Q: What does HSE06 give for Cu2BeGeSe4 (I-42m)?
A: The volume per atom is 20.4 Å^3/atom.

Task: estimate the rev-vdW-DF2 result for HfTe4Cl6 (P-1).
Answer: volume per atom 30.5 Å^3/atom
Measurements on HfTe4Cl6 (P-1) find a volume of 30.88 Å³/atom (diffraction).

Q: What does r²SCAN give for Y3Co2B2N3 (I4/mmm)?
A: The volume per atom is 11.9 Å^3/atom.

Q: What does r²SCAN give for Y2Co2O7 (yttrium cobalt oxide) (Fd-3m)?
A: The volume per atom is 10.8 Å^3/atom.

Q: What does r²SCAN give for lanarkite-type Pb2O(SeO4)?
A: The volume per atom is 16.6 Å^3/atom.

Q: What does r²SCAN give for cubic AgTaO3?
A: The volume per atom is 12.4 Å^3/atom.
Experiment gives AgTaO3 (R3c) a volume of 12.10 Å³/atom (diffraction).

Task: estimate the r²SCAN result for the Nd-Fe-Al compound NdFe2Al (Pmma).
Answer: volume per atom 18.4 Å^3/atom

Task: estimate the r2SCAN+rVV10 result for the Ta-Ni compound Ta3Ni7 (C2/m).
Answer: volume per atom 12.4 Å^3/atom

Q: What does r2SCAN+rVV10 give for CsZnBr3 (cesium zinc bromide) (Pnma)?
A: The volume per atom is 33.2 Å^3/atom.

Task: estimate the r²SCAN result for the K-Mg-Sn compound K2Mg5Sn3 (I4/mmm).
Answer: volume per atom 28.8 Å^3/atom

Q: What does r2SCAN+rVV10 give for AgBiO2 (silver bismuth oxide) (P21/m)?
A: The volume per atom is 17.4 Å^3/atom.

Task: estimate the r2SCAN+rVV10 result for Sc3CrC4 (scandium chromium carbide) (Immm).
Answer: volume per atom 11.5 Å^3/atom

Q: What does r2SCAN+rVV10 give for GeSiTe3 (P-1)?
A: The volume per atom is 35.0 Å^3/atom.

Task: estimate the r²SCAN result for ordered ZrSn0.5Ge1.5 (Pmma).
Answer: volume per atom 19.4 Å^3/atom

Task: estimate the r²SCAN result for Tm (R-3m).
Answer: volume per atom 30.3 Å^3/atom
As measured, Tm (P63/mmc) has a volume of 30.10 Å³/atom (diffraction).

Task: estimate the r2SCAN+U result for Ca4FeAl5Si6O24(OH)2 (Pm).
Answer: volume per atom 10.4 Å^3/atom

Task: estimate the r²SCAN result for X2-Lu2SiO5 (C2/c).
Answer: volume per atom 12.8 Å^3/atom
As measured, it has a volume of 12.84 Å³/atom (293 K, diffraction).

Task: estimate the r²SCAN result for Ag2HgSiTeS3 (Cm).
Answer: volume per atom 24.2 Å^3/atom

Q: What does HSE06 give for Ba3Ti3O8 (C2/m)?
A: The volume per atom is 14.0 Å^3/atom.

Q: What does r²SCAN give for Co4Ir5 (Immm)?
A: The volume per atom is 12.9 Å^3/atom.

Q: What does r²SCAN give for the Er-Pd-Ga compound Er2PdGa3 (Cm)?
A: The volume per atom is 19.3 Å^3/atom.

Task: estimate the r²SCAN result for Ho2O3 (C2/m).
Answer: volume per atom 13.4 Å^3/atom
As measured, Ho2O3 (Ia-3) has a volume of 14.91 Å³/atom (diffraction).

Q: What does r2SCAN+rVV10 give for Tl2SiSe3 (P-1)?
A: The volume per atom is 28.6 Å^3/atom.

Q: What does rev-vdW-DF2 give for Sb2Te2S (R-3m)?
A: The volume per atom is 29.8 Å^3/atom.